Calculated properties

Compound & Symmetry & System & measured & Functional & Volume per atom [Å^3/atom] \\
\hline
A15 CoV3 & - & +1% uniaxial strain parallel to [110] & - & HSE & 12.1 \\
hexagonal O3Sb2 & P63mc & P = 8 GPa & O3Sb2 (Fd-3m) at ambient pressure: volume = 17.10 Å³/atom (diffraction) & HSE & 12.8 \\
orthorhombic NiPtTa2 & Pmm2 & P = 2 GPa & - & r²SCAN & 15.2 \\
trigonal SSe3W2 & P3m1 & - & - & rev-vdW-DF2 & 19.9 \\
tetragonal Ba3CaS4 & I4/mmm & - & - & HSE & 30.7 \\
MgCd2Hg2Se5 & C2 & - & - & r²SCAN & 28.6 \\
monoclinic C2Cl6Se & P21/m & P = 3 GPa & - & rev-vdW-DF2 & 21.3 \\
Sc3IrO6 & R-3 & +0.5% biaxial strain in the (0001) plane & - & GGA-PBEsol & 11.6 \\
tetragonal CuIrTi6 & I4/mmm & - & - & r²SCAN & 15.8 \\
hexagonal Cu6InSn & P-6m2 & - & - & GGA-PBEsol & 13.8 \\
Pt5Cu7 & Cm & - & - & SevenNet-0 (machine-learned potential) & 13.5 \\
rhombohedral Li3NbS3Se & R3m & - & - & GGA-PBEsol & 27.7 \\
cubic K2SnCl6 & Fm-3m & +2% biaxial strain in the (001) plane & unstrained K2SnCl6 (Fm-3m): volume = 27.64 Å³/atom (diffraction) & r²SCAN & 28.3 \\
monoclinic Hg2OSeTl4 & P2/m & - & - & SG4 & 27.2 \\
triclinic AsB4Ga2In2P7 & P1 & ordered, space group P1, 26% unlike pairs & - & GGA-PBEsol & 16.6 \\
tetragonal Lu2Mg5Pr & I4/mmm & - & - & GGA-PBEsol & 25.0 \\
CdBi2O6 & P-31m & at 7.5 GPa & CdBi2O6 (P321) at ambient pressure: volume = 13.93 Å³/atom (diffraction) & GGA-PBEsol & 13.2 \\
orthorhombic RhSn & Pnma & (100) biaxial strain, ε = -1.2% & unstrained RhSn (P213): volume = 16.92 Å³/atom (diffraction) & GGA-PBEsol & 18.1 \\
tetragonal Pd3V2 & I4/mmm & +1.5% uniaxial strain parallel to [110] & - & GGA-PBEsol & 13.8 \\
BaSrYNbO6 & I-4 & - & - & PET-OMAD-S (machine-learned potential) & 14.4 \\
TiRuRhAl & F-43m & -2.4% biaxial strain in the (110) plane & - & HSE & 13.2 \\
monoclinic Mg3N4PbSr & Cm & +3% uniaxial strain parallel to [001] & - & r²SCAN & 14.9 \\
rhombohedral CN4NbTi4 & R3m & - & - & GFN1-xTB (tight binding) & 8.7 \\
rhombohedral HgMg3S3Te & R3m & - & - & PET-MAD-S 1.6 (machine-learned potential) & 25.7 \\
tetragonal CsMnSb & P4/nmm & - & - & DFT-LDA & 29.8 \\
monoclinic CaCs2Mg2Te4 & C2/m & - & - & r²SCAN & 38.6 \\
tetragonal Al4Co5NiTa2 & I4/mmm & - & - & HSE & 12.1 \\
Ca2LaTaO6 & P21/c & - & - & r²SCAN & 14.0 \\
CsTlVF2Br4 & I-4m2 & - & - & HSE & 31.8 \\
rhombohedral AlAsGa6P6 & R3m & P = 1 GPa & - & HSE & 20.5 \\
monoclinic C6H8N2O2Te & P21/c & - & - & rVV10 & 10.4 \\
orthorhombic Al2HfNi2Pd2Ti & Pmn21 & (001) biaxial strain, ε = -1% & - & r²SCAN & 14.4 \\